Simulation summary

We ran PBEsol on pyrite-type CdS2 [Pa-3, no. 205] ([111] axis strained uniaxially by +2%) (remark: without LO-TO splitting) and found that its highest zone-center phonon is 487 cm⁻¹. We ran PBE on a two-dimensional crystal of Sn2PtS4Se2 (-0.8% in-plane biaxial strain) (remark: without LO-TO splitting) and found that its highest zone-center phonon is 318 cm⁻¹. When zinc-blende cadmium sulfide [F-43m, no. 216] (+2% uniaxial deformation along [111], cell otherwise fixed) is calculated with Stillinger-Weber (force field) (remark: without LO-TO splitting), the highest zone-center phonon is 377 cm⁻¹. As measured, CdS (F-43m) has a highest zone-centre phonon of 246 cm⁻¹ (film, 4.1 nm, 100 K, in situ resonant Raman). When NiAg2Cu4 [I4mm, no. 107] is calculated with PET-OMat-S (machine-learned potential) (remark: without LO-TO splitting), the highest zone-center phonon is 244 cm⁻¹. We ran PBEsol on GeSi2 [P-3m1, no. 164] ([1-100] axis strained uniaxially by -2.4%) (remark: without LO-TO splitting) and found that its highest zone-center phonon is 496 cm⁻¹. When MoSn3S8 [R-3m] is calculated with MACE-MPA-0 (machine-learned potential) (remark: without LO-TO splitting), the highest zone-center phonon is 299 cm⁻¹. When silicon-II ((001)-plane biaxial strain: +2%) is calculated with PBE (remark: without LO-TO splitting), the highest zone-center phonon is 288 cm⁻¹. As measured, unstrained Si (diamond, Fd-3m) has a highest zone-centre phonon of 15.56 THz, or 519 cm⁻¹ (Raman spectroscopy). When Co3PdMn2 [P3m1, no. 156] is calculated with MACE-MPA-0 (machine-learned potential) (remark: without LO-TO splitting), the highest zone-center phonon is 224 cm⁻¹. When Mg2PbSe2S [Cmc21] is calculated with PET-OMAD-S (machine-learned potential) (remark: without LO-TO splitting), the highest zone-center phonon is 341 cm⁻¹. We ran PBEsol on Sr2CaWO6 [Pmmn] (remark: without LO-TO splitting) and found that its highest zone-center phonon is 855 cm⁻¹. As measured, Sr2CaWO6 (P21/c) has a highest zone-centre phonon of 818 cm⁻¹ (powder, Raman). We ran PBEsol on trigonal barium disilicide (remark: without LO-TO splitting) and found that its highest zone-center phonon is 414 cm⁻¹. When BaSi2 (orthorhombic, Pnma) is measured, the highest zone-centre phonon is 486 cm⁻¹ (film, Raman microscopy). When anatase (titanium dioxide) is calculated with GFN1-xTB (tight binding) (remark: without LO-TO splitting), the highest zone-center phonon is 536 cm⁻¹. In the lab, it shows a highest zone-centre phonon of 639 cm⁻¹ (anatase, powder, Raman). When CrHfN2 [P4/mmm, no. 123] is calculated with SevenNet-l3i5 (machine-learned potential) (remark: without LO-TO splitting), the highest zone-center phonon is 474 cm⁻¹. We ran PET-OMAD-S (machine-learned potential) on ZrTaGe2 [Pmmm, no. 47] (remark: without LO-TO splitting) and found that its highest zone-center phonon is 291 cm⁻¹. We ran MACE-MPA-0 (machine-learned potential) on NaCu2 [Fd-3m] (on the lattice of NaAg2) (remark: without LO-TO splitting) and found that its highest zone-center phonon is 126 cm⁻¹. When SrAl2SnO6 [Imm2, no. 44] is calculated with rigid-ion Morse (force field) (remark: without LO-TO splitting), the highest zone-center phonon is 872 cm⁻¹.